Computed values

[HSE03] KAuBr₂ in P3̄m1, at the lattice parameters of KTlBr₂: theoretical band gap = 1.78 eV
[HSE06@PBE] AlB2P3 in P3m1, +1% uniaxial strain along [0001], other dimensions held: theoretical band gap = 0.87 eV
[PBE+D3(BJ)] Hg₃S₂Se in I4̄m2, at the lattice parameters of Cd₃S₂Se: theoretical band gap = 0.00 eV
[LDA] ScVAs₃I₃ in Pm, under biaxial strain of -2.4% in the (001) plane: theoretical band gap = 0.00 eV
[r2SCAN] In₄P₃As in Cm, under biaxial strain of +0.5% in the (010) plane: theoretical band gap = 0.73 eV
[optB86b-vdW] ZnSnSSe in Amm2, under 6 GPa: theoretical band gap = 0.00 eV
[WC] K2Sn2O3 in I213, -0.8% biaxial strain in the (111) plane: theoretical band gap = 0.99 eV
[PBE] MoSb in P6₃/mmc: theoretical band gap = 0.00 eV
[HSEsol] TiZrO₄ in R3̄m, under 10 GPa: theoretical band gap = 3.22 eV; vs observed: TiZrO4 (alloy, Pbcn) at ambient pressure: band gap 3.65 eV (diffuse reflectance at room temperature)
[PBE+D3] Cd4SSe2Te in P3m1, +1% biaxial strain in the (0001) plane (remark: doubtful: the gap is so narrow that the bands may be crossed or inverted): theoretical band gap = 0.11 eV
[PBEsol] WTi3Si4 in Pm: theoretical band gap = 0.00 eV
[rVV10] Cd₃Sn₂MgO₆ in P4mm: theoretical band gap = 0.00 eV
[HSE06@PBE] GaAlO3 in Cm, +1.6% biaxial strain in the (001) plane: theoretical band gap = 4.58 eV; vs observed: GaAlO3 (alloy, R-3c): band gap 6.45 eV (film, XPS energy-loss onset)
[GW (G0W0@PBE)] WTeO₆ in P4/mmm: theoretical band gap = 1.94 eV
[PBE] In₃AlP₂N₂ in Cm: theoretical band gap = 0.00 eV
[PBE] Ge₂Si₅C₅ in Cm, under 8 GPa: theoretical band gap = 0.00 eV
[PBEsol] TaNbAl₆ in C2/m, under biaxial strain of +3.6% in the (001) plane: theoretical band gap = 0.00 eV
[PBE] ScInN₂ in R3̄m, ε = +4.5% along [11̄00], all other strain components zero: theoretical band gap = 1.55 eV
[LDA] PbHfNP, 2D form, -3% equibiaxial in-plane strain: theoretical band gap = 0.00 eV
[HSE03] GeSSe in Cc: theoretical band gap = 2.31 eV
[PBE] Sc₂GaAlO₆ in Cm: theoretical band gap = 2.87 eV
[HSE06] ScTaO₄ in P4̄m2: theoretical band gap = 4.05 eV
[PBEsol] Nb2Se3Te, sheet: theoretical band gap = 0.00 eV
[HSE06] Lu₂PCl₂Br in P2/m: theoretical band gap = 2.61 eV
[PBEsol] MgSiP₂ in Pna2₁: theoretical band gap = 1.73 eV; vs observed: MgSiP2 (chalcopyrite, I-42d): band gap 2.03 eV
[PBEsol+SOC] NbAlC₂ in P3m1: theoretical band gap = 0.00 eV
[PBE] Mg3CdHgSSe4 in Pm: theoretical band gap = 0.80 eV
[r2SCAN] TaAl₃ in Cmmm: theoretical band gap = 0.00 eV; vs observed: TaAl3 (I4/mmm): band gap 0 eV (metallic, no gap)
[optB88-vdW] AuCu3-type YSn3 in Pm-3m, -3.6% uniaxial strain along [111], other dimensions held: theoretical band gap = 0.00 eV
[HSE06@PBE] SnGeSi₈C₁₀ in Pm, [001], [010] shear strain component = +1.8%: theoretical band gap = 1.92 eV
[PBEsol+D3] GaAlN₂ in P3m1: theoretical band gap = 2.52 eV
[r2SCAN] CsPbClBr2 in P4/mmm, -4.5% uniaxial strain along [100]: theoretical band gap = 1.74 eV; vs observed: unstrained CsPbClBr2 (phase not stated): band gap 2.57 eV (polycrystal)